Crystal, Space group, System, measured, Theory, Result
monoclinic C1 Cu1 N1 O1, No. 11, ε_biax = -0.75% in the (001) plane, -, HSE06+D3, "theoretical smallest direct gap 4.497 eV; energy relative to the unstrained cell 0.200 meV/atom; mean in-plane stress, positive in tension -0.139 GPa"
anorpiment (As2S3), -, P = 2 GPa, "As2S3 (phase not stated) at ambient pressure: smallest direct gap 2.9 eV (single crystal, optical absorption and reflectivity)", HSE06+D3(BJ), theoretical smallest direct gap 2.640 eV; hole mass (harmonic mean over directions) 1.108 m_e; median energy of the optical transitions 5.846 eV
orthorhombic Fe4 Ge3 Si3, No. 21, -, -, hybrid DFT (HSE06), theoretical smallest direct gap 0.793 eV
C14H14Cl2N2OHg, P-1, on the lattice of C14H14Cl2N2OZn, -, HSE06+D3, theoretical smallest direct gap 2.879 eV
monoclinic As2 C1 K2, No. 12, -, -, hybrid DFT (HSE06), theoretical smallest direct gap 2.169 eV; hole mass (harmonic mean over directions) 1.243 m_e
arsenopyrite-type FeAsSe, -, -, band gap 0.6 eV (Arrhenius slope of resistivity), SCAN0, theoretical smallest direct gap 2.115 eV
monoclinic Cd1 Rb4 Si1 Sn1 Zn1, No. 8, -, -, hybrid DFT (HSE06), theoretical smallest direct gap 0.838 eV
triclinic C8H6CrO4, No. 2, -, -, hybrid DFT (HSE06), theoretical smallest direct gap 4.146 eV
monoclinic Ge1 Pt4 Si2 Sn1 Zr4, No. 6, -1.2% strain applied along the [001] axis, -, GW (G0W0@r2SCAN), theoretical smallest direct gap 1.543 eV
hexagonal Li3Sb, No. 194, -, "Li3Sb (Fm-3m): smallest direct gap 3.1 eV (film, optical)", rSCAN, theoretical smallest direct gap 2.265 eV
Hf3TiO8, P-4m2, -, -, DFT (r2SCAN), theoretical smallest direct gap 2.754 eV
rhombohedral Mg1 Te7 Zn6, No. 160, "biaxially strained by +2.25% in the (11-20) plane, cell otherwise fixed", -, DFT (r2SCAN), theoretical smallest direct gap 1.535 eV